Calculated properties

r2SCAN meta-GGA run on BaAuN (space group C2/c, #15) finished: volume = 23 Å³/atom
rev-vdW-DF2 run on SnZrV2Se8 (space group P2/m, #10), under 1 GPa finished: volume = 22 Å³/atom
HSE06+D3 run on C4H5N3O2 (space group P1), at 8 GPa finished: volume = 7 Å³/atom [measured: C4H5N3O2 (P1) at ambient pressure: volume 9.69 Å³/atom (105 K, diffraction)]
rev-vdW-DF2 run on Cu5PtNi2 (space group I4/mmm, #139) finished: volume = 12 Å³/atom
r2SCAN+rVV10 run on NbMnRhAl (space group F-43m) finished: volume = 14 Å³/atom
r2SCAN meta-GGA run on NaPuCO5 (space group P63/mmc) finished: volume = 13 Å³/atom
mBEEF run on hexagonal ZrO (space group P-62m), at 20 GPa finished: volume = 12 Å³/atom [measured: ZrO (Fm-3m) at ambient pressure: volume 12.33 Å³/atom (diffraction)]
r2SCAN meta-GGA run on Sc4ZrN5 (space group I4/m, #87), (100)-plane biaxial strain: -0.5% finished: volume = 11 Å³/atom
DFT (PBEsol) run on Hg4Te2SSe (space group Cm) finished: volume = 31 Å³/atom
r2SCAN meta-GGA run on Ba4Ta2O9 (space group P63/m), at 12 GPa finished: volume = 16 Å³/atom [measured: Ba4Ta2O9 (P63/m) at ambient pressure: volume 17.83 Å³/atom (diffraction)]
DFT (PBEsol) run on UCo4Sn (space group F-43m, #216), +0.5% uniaxial strain parallel to [111] finished: volume = 13 Å³/atom
SevenNet-l3i5 (machine-learned potential) run on hcp In (remark: doubtful: it relaxed to a cell whose proportions differ from the given one's by over 8%) finished: volume = 28 Å³/atom [measured: In (I4/mmm): volume 26.02 Å³/atom (diffraction)]
DFT (PBEsol) run on Heusler FeCo2Ge (space group Fm-3m, #225), (110)-plane biaxial strain: -2% finished: volume = 11 Å³/atom
DFT (PBEsol) run on chalcopyrite MgSiN2 finished: volume = 11 Å³/atom
HSE06 hybrid DFT run on SrMoS4 (space group I4_1/amd, #141) finished: volume = 29 Å³/atom
MACE-MPA-0+D3(BJ) (machine-learned potential) run on Sc2Si4O11 (space group P-1, #2) finished: volume = 14 Å³/atom
PET-MAD-S 1.6 (machine-learned potential) run on YPdCd (space group P-62m, #189) finished: volume = 22 Å³/atom
r2SCAN meta-GGA run on Zr3W (space group Immm, #71) finished: volume = 21 Å³/atom
rev-vdW-DF2 run on PoSe2 (space group R-3m, #166), +1% uniaxial strain parallel to [1-100] finished: volume = 29 Å³/atom
DFT (PBEsol) run on epsilon-TaN (space group P-62m, #189) finished: volume = 11 Å³/atom [measured: volume 11.34 Å³/atom (diffraction)]
r2SCAN meta-GGA run on SnSi4C (space group Imm2), -2.4% biaxial strain in the (001) plane finished: volume = 18 Å³/atom
SevenNet-0 (machine-learned potential) run on Mg3LuAl2N3O3 (space group C2/m, #12) finished: volume = 10 Å³/atom
PET-OMAD-S+D3(BJ) (machine-learned potential) run on GeIBr2 (space group C2/m, #12), under 1 GPa finished: volume = 31 Å³/atom
GFN1-xTB (tight binding) run on Cu8Ga (space group I4/mmm, #139), -1% uniaxial strain parallel to [001] finished: volume = 15 Å³/atom